Simulation summary

At the DFT (PBE) level, trigonal Mg4SeTe3 [P3m1, no. 156] ((0001) plane strained biaxially by +0.75%) shows an out-of-plane strain normal to (0001) of -0.647 %. At the rev-vdW-DF2 level, SBr [Aea2] shows a CBM effective mass of 2.69 m_0. According to revPBE, paraelectric lithium tantalate has a mean atomic volume of 11.1 Å³/atom. When LiTaO3 (R3c) is measured, the volume is 10.56 Å³/atom (diffraction). According to PET-OMAD-S+D3(BJ) (machine-learned potential), monoclinic zirconium tetraiodide [C2/c, no. 15] ((001) plane strained biaxially by -2.25%) has a mean atomic volume of 33.7 Å³/atom. According to DFT (PBEsol), fluorite-type platinum dialuminide ((001) plane strained biaxially by +1%) has a DOS near EF (about ±0.2 eV) of 0.396 states/eV per atom, an average Fermi velocity of 9.838 10⁵ m/s, an elastic strain energy of 1.680 meV per atom and a mean in-plane stress (negative in compression) of 1.610 GPa. According to PET-OMat-S (machine-learned potential), rhombohedral WTi4C5 (tungsten titanium carbide) [R-3m, no. 166] has a mean atomic volume of 10.2 Å³/atom. According to PET-OMAD-S (machine-learned potential), orthorhombic sodium oxide [Pnma, no. 62] has a mean atomic volume of 13.3 Å³/atom. When Na2O (Fm-3m) is measured, the volume is 14.25 Å³/atom (diffraction). At the DFT (PBE) level, monoclinic MoW2GeSi5 [Cm, no. 8] (remark: doubtful) shows a DOS near EF (about ±0.2 eV) of 0.104 states/eV per atom. According to DFT (r2SCAN), rhombohedral InFeO3 (indium iron oxide) [R3c, no. 161] (ferromagnetic order) (remark: doubtful: it includes the strain energy of another functional's geometry) has a formation energy of -1.46 eV atom⁻¹. According to DFT (PBEsol), Tl2Te5 [I4/m] (-0.8% biaxial strain in the (110) plane) has an elastic strain energy of 0.784 meV per atom and a mean in-plane stress (negative in compression) of -0.407 GPa. At the DFT (PBE) level, WMoN2 [Pnnm] shows a lattice parameter a of 4.950 Å, a lattice constant b of 5.749 Å, a lattice parameter c of 2.855 Å, a D_calc of 12.58 g/cm^3, an average nearest-neighbor distance ⟨dNN⟩ of 2.183 Å and a minimum first-shell coordination distance d_min of Mo of 2.183 Å. According to PBEsol+D3(BJ), rhombohedral ZnBe3S2Te2 [R3m, no. 160] has a mean atomic volume of 18.7 Å³/atom. According to revPBE+D3(BJ), orthorhombic NaAuO (sodium gold oxide) [Pnma, no. 62] (under 8 GPa) has a computed band gap of 0.00 eV. According to DFT (PBE), Mg2AlTaO6 [P4/mmm] (remark: without LO-TO splitting) has a top zone-centre optical mode of 820 cm^-1. According to DFT (PBEsol), tetragonal LiAuPbN2 (lithium gold lead nitride) [P-4m2, no. 115] (cell parameters taken from LiAgPbN2) has a DOS near EF (about ±0.2 eV) of 0.293 states/eV per atom. According to DFT (PBEsol), tetragonal Sr2TiPbO6 (strontium titanium lead oxide) [P4/mmm, no. 123] has a D_calc of 6.508 g/cm^3, an average nearest-neighbor distance ⟨dNN⟩ of 2.138 Å, a lattice parameter a of 4.072 Å, a lattice parameter c of 8.100 Å and a ⟨d⟩ from the Pb site to its 6 NNs of 2.078 Å. At the DFT (r2SCAN) level, hexagonal W5Mo2N7 (tungsten molybdenum nitride) [P-6m2, no. 187] shows a DOS near EF (about ±0.4 eV) of 0.515 states/eV per atom. According to DFT (PBEsol), monoclinic Ta3W2C5 (tantalum tungsten carbide) [C2/m, no. 12] ((001) plane strained biaxially by -1.5%) has a first-shell Ta bond distance (max.) of 2.222 Å and an out-of-plane strain normal to (001) of 1.026 %. At the DFT (LDA) level, CuZnTlSb2 [Pmmm] (remark: doubtful: it includes the strain energy of another functional's geometry) shows a formation energy of 0.28 eV atom⁻¹. According to PET-OMat-S (machine-learned potential), monoclinic NbTi3O8 (niobium titanium oxide) [C2/m, no. 12] ((001) plane strained biaxially by -1.2%) has a mean atomic volume of 11.0 Å³/atom. According to DFT (PBEsol), Bi2RuFeO6 [R3] (-1.2% biaxial strain in the (0001) plane) has a DOS near EF (about ±0.2 eV) of 0.675 states/eV per atom, a near-EF spin polarization of 24.85 %, a maximum spin magnetic moment on a single atom of 3.594 μB, an elastic strain energy of 2.519 meV per atom and a mean in-plane stress (negative in compression) of -2.657 GPa. At the DFT (PBE) level, hexagonal V3In9Si (vanadium indium silicide) [P6_3/mmc, no. 194] shows a maximum spin magnetic moment on a single atom of 0.000 μB. According to GW (G0W0@PBE), wurtzite beryllium selenide ((0001) plane strained biaxially by +1.5%) has a computed smallest direct gap of 5.136 eV. Experimentally, unstrained BeSe (zincblende, F-43m) has a smallest direct gap of 5.5 eV (direct gap at zone centre). According to DFT (PBEsol), orthorhombic SnGe (tin germanide) [I2_12_12_1, no. 24] has a computed band gap of 0.00 eV. According to DFT (PBE), MgHfHg6 [P-6m2] has a mean atomic volume of 22.2 Å³/atom. According to GW (G0W0@PBEsol), calcium oxide has a computed smallest direct gap of 6.232 eV. In the lab, it shows a smallest direct gap of 6.88 eV (NaCl structure, 2 K, at X). At the PBE0 level, TlGaSeTe [P3m1] shows a computed smallest direct gap of 0.376 eV. At the AM05 level, iridium shows a DOS near EF (about ±0.2 eV) of 0.894 states/eV per atom, an average Fermi velocity of 8.007 10⁵ m/s, a Drude plasma energy ħω_p averaged over directions of 10.75 eV and a ρ × λ (directional average) of 3.659 10⁻¹⁶ Ω m². As measured, Ir (Fm-3m) has a product of resistivity and mean free path of 3.8 10⁻¹⁶ Ω m² (film, 295 K, by Fuchs' model, Fuchs-Sondheimer fit of resistivity against thickness). According to rev-vdW-DF2, 1T-titanium diselenide ((0001) plane strained biaxially by +0.8%) has a lattice parameter a of 3.548 Å, a lattice parameter c of 5.954 Å, a D_calc of 5.264 g/cm^3, an average nearest-neighbor distance ⟨dNN⟩ of 2.560 Å, a minimum first-shell coordination distance d_min of Se of 2.560 Å and a first-shell Se bond distance (max.) of 2.560 Å. As measured, unstrained TiSe2 (CdI2 type, P-3m1) has a = 3.535 Å. As measured, unstrained TiSe2 (hexagonal, P-3m1) has a density of 5.26 g/cm³. At the DFT (LDA) level, monoclinic HfTi3O8 (hafnium titanium oxide) [C2/m, no. 12] ((001) plane strained biaxially by +3.6%) shows a computed band gap of 1.73 eV. According to PW91, a sheet of In2Ga2SSe3 (+2.4% biaxial strain in its plane) has a computed band gap of 1.20 eV. According to revTPSS, Ca2Ta2O7 [Fd-3m] has a CBM effective mass of 0.71 m_0.